DFT results

- fcc Ir (space group Fm-3m, cubic): vdW-DF2 average volume per atom 15.7 A^3/atom; vs measured: volume 14.15 Å³/atom (diffraction)
- PtHg3Se3Te (space group P4/mmm, tetragonal): PBEsol mass per unit volume 10.79 g/cc, ⟨d_NN⟩ 2.794 Å, cell parameter a 5.657 Å, cell length c 5.588 Å, average distance from the Hg site to its 6 nearest neighbors 2.817 Å
- HfSi3O8 (space group R3m): HSE06@PBE calculated minimum direct energy gap 6.172 eV
- HfZr2O6 (space group Immm, orthorhombic): PBE effective mass of electrons 0.87 m₀
- Ni2Cu3Ag3 (space group P-6m2): EAM (force field) average volume per atom 14.9 A^3/atom
- AgCrO2 (space group C2/m, monoclinic), biaxial ε_∥ = -1.5%, (010) plane: SevenNet-l3i5 (machine-learned potential) (remark: doubtful) elastic strain energy 4.593 meV per atom, average in-plane normal stress (+ tensile, − compressive) -3.912 GPa
- Ga3Al2BN6 (space group P3m1): PBE effective mass of electrons 0.26 m₀
- EuSrHfZrO6 (space group F-43m, cubic), at a pressure of 6 GPa: r2SCAN average volume per atom 13.6 A^3/atom
- TaMoSe4, sheet: rev-vdW-DF2 E_vac − E_F 5.64 eV
- cubic Na2WO4: PBEsol calculated bandgap 4.84 eV
- Cd5Se2Te3 (space group R-3m): LDA calculated bandgap 0.00 eV; vs measured: CdSe0.4Te0.6 (alloy): band gap 1.32 eV (minimum of gap versus composition)
- CsCuCl3 (space group P63/mmc), at 1 GPa: PBEsol DOS near E_F (about ±0.2 eV) 1.022 states/eV per atom, largest single-site spin moment (m_max) 0.001 Bohr magnetons; vs measured: CsCuCl3 (hexagonal, P6122) at ambient pressure: ordered moment 0.58 μB (for Cu, 4.2 K)
- ordered Si0.5Ge0.5 (space group Cm, monoclinic): Tersoff (force field) average volume per atom 21.3 A^3/atom
- Sn2As2O7 (space group P21/c, monoclinic): MACE-MPA-0 (machine-learned potential) lowest ω_opt(Γ) (< 0 if imaginary) -104.3 cm^-1
- eta2-AlCu (space group C2/m): PET-OMat-S (machine-learned potential) E_f -0.21 eV per atom; vs measured: formation enthalpy -9.8 kcal/mol (298 K)
- TaRuO4 (space group P21/c): vdW-DF-cx largest single-site spin moment (m_max) 0.627 Bohr magnetons